Calculated properties

[r²SCAN] Bi1 S3 Sb1 [Pnma]: energy of formation = -0.36 eV per atom
[GGA-PBE] La1 Rh3 Si1 [Pm3̄m]: energy of formation = -0.66 eV per atom
[r²SCAN] Tl₃AsSe₃ (thallium arsenic selenide) [R3m]: energy of formation = -0.38 eV per atom
[r²SCAN] Fe1 N2 W1 [P6₃/mmc]: energy of formation = -0.33 eV per atom
[r²SCAN] Cs1 Ir2 Sn2 [I4/mmm]: energy of formation = -0.14 eV per atom
[r²SCAN] B2 MgAg [Pm3̄m]: energy of formation = -0.21 eV per atom [observed: formation enthalpy -36.9 kJ/mol (273 K, tin solution calorimetry)]
[r²SCAN] Cu1 K1 Nb2 S4 [P3m1]: energy of formation = -1.18 eV per atom
[r²SCAN] Ca1 H14 La4 [I4/m]: energy of formation = -0.69 eV per atom
[r²SCAN] C1 Co2 Hf1 Si1 [Cmcm]: energy of formation = -0.50 eV per atom
[vdW-DF-cx] WTeSe [P-3m1]: energy of formation = -0.28 eV per atom
[r²SCAN] As2 Mo1 Ru2 Zr1 [P2₁/m]: energy of formation = -0.57 eV per atom
[r²SCAN] CrB-type yttrium monosilicide [Cmcm]: energy of formation = -0.90 eV per atom [observed: formation enthalpy -135 kJ/mol (298 K)]
[GGA-PBE] Nb1 S1 Se1 [P6₃/mmc]: energy of formation = -0.96 eV per atom
[r²SCAN+rVV10] As2 Ca1 Mg2 [P3̄m1]: energy of formation = -1.14 eV per atom
[r²SCAN] C1 Dy1 Os2 Si1 [Cmcm]: energy of formation = -0.60 eV per atom
[r²SCAN] As6 O25 Si4 Sn1 [R3̄]: energy of formation = -1.86 eV per atom